r²SCAN run on CsCl-type LiPd (space group Pm-3m), Pt substituting for Pd, 1 in 16 (remark: doubtful: it includes the strain energy of another functional's geometry) finished: substitutional energy = -0.2 eV
rVV10 run on herzenbergite (SnS), neutral Li interstitial (Li(i)), 32-atom supercell finished: maximum displacement of a host atom from its unrelaxed position = 0.506 angstrom
WC run on Li4Mg2AuGa(11-20) surface (space group R3m), 6.9 Å slab (remark: doubtful) finished: D(E) averaged from about 0.2 eV below to about 0.2 eV above EF = 0.483 states/eV per atom
HSE run on zinc-blende CuCl (space group F-43m), (110) surface, 5.6 Å film finished: electron affinity χ = 3.5 eV
r²SCAN run on GaAl4Sb5(100) surface (space group Imm2), 8.7 Å slab finished: surface formation energy = 0.6 J/m^2
HSE06@PBE run on InGaSeTe (space group P3m1), sheet, 3 layers finished: calculated smallest valence-to-conduction band gap at the same k-point = 0.887 eV
LDA run on Pd4S (space group P-421c), (100) surface, 10.1 Å film finished: work function = 5.2 eV
mBJ run on YSc2InN4 (space group Pmmm), S-for-N substitution (S(N)) (next to 2 In, 2 Sc and 2 Y), 1/16 substitution finished: calculated width of the largest electronic gap close to EF = 1.577 eV, calculated energy of the lowest unoccupied state relative to the highest occupied state = 0.000 eV
MACE-MPA-0+D3(BJ) (machine-learned potential) run on CaSn3Se4 (space group Pm-3m) finished: bulk elastic modulus = 54 GPa
rVV10 run on NbMoTe4 (space group P-6m2) finished: unit-cell edge length a = 3.691 angstrom, lattice parameter c = 13.82 angstrom
MACE-MPA-0 (machine-learned potential) run on Si3C2Ge (space group I-4m2) finished: E_f = 0.0 eV atom⁻¹
LAK run on B4 MgO(10-10) surface, 11.4 Å slab finished: electron affinity χ = 2.4 eV; vs expt.: MgO (Fm-3m): electron affinity 1 eV
r²SCAN+SOC run on TaNbSi2C4 (space group P3m1), B-for-Si substitution (B(Si)) (site 1 of 2), 1/8 substitution finished: D(E) averaged from about 0.4 eV below to about 0.4 eV above EF = 0.324 states/eV per atom
GGA-PBEsol run on GdFe3 (space group R-3m) finished: atomic volume = 14 Å³/atom; vs expt.: volume 15.70 Å³/atom (diffraction)
GGA-PBEsol run on TiCo4Al (space group F-43m), Pb substituting for Al, 1 in 4 (remark: doubtful) finished: net spin magnetization integrated over the cell = 6.082 μB
GGA-PBEsol run on Ti3Cr2N5(100) surface (space group C2/m), 8.4 Å slab finished: work function = 4.6 eV
GGA-PBEsol run on Ga2Al4PAs5 (space group Cm), neutral vacancy on the Al sublattice (V(Al)) (site 4 of 4), 36-atom supercell finished: mean radial displacement of the defect's first coordination shell (positive outward) = -0.187 angstrom, maximum displacement of a host atom from its unrelaxed position = 0.210 angstrom
GGA-PBEsol run on NaCl-type AgCl, neutral vacancy on the Ag sublattice (V(Ag)), supercell size: 32 atoms, chemical potential limit: Ag-rich finished: E_form = 0.1 eV
GGA-PBEsol run on PbGeCSi(11-20) surface (space group R3m), 7.6 Å slab finished: average nearest-neighbor distance ⟨dNN⟩ = 2.046 angstrom, film thickness measured between the outermost atomic centers = 6.699 angstrom, minimum interatomic distance = 1.768 angstrom
PET-OMAD-S (machine-learned potential) run on TaSe2 (space group P63/mmc), isolated sheet, number of layers: 1 (remark: doubtful: it includes the strain energy of another functional's geometry) finished: E_f = -0.8 eV atom⁻¹
PBE+D3(BJ) run on SnPtS4 (space group C2/m), isolated sheet, 2-layer-thick film finished: E_vac − E_VBM = 6.0 eV
GGA-PBEsol run on C1b NiMnSb, Ge-for-Sb substitution (Ge(Sb)), 1/8 substitution finished: D(E) averaged from about 0.4 eV below to about 0.4 eV above EF = 0.304 states/eV per atom, spin polarization ratio near the Fermi energy = 69.32 %, net spin magnetization integrated over the cell = 31 μB, maximum atom-resolved spin moment = 3.615 μB
GFN1-xTB (tight binding) run on SnSi5Ge3C3 (space group Cm) finished: atomic volume = 17 Å³/atom
GGA-PBEsol run on Si2GeC (space group P-4m2) finished: D(E) averaged from about 0.4 eV below to about 0.4 eV above EF = 0.197 states/eV per atom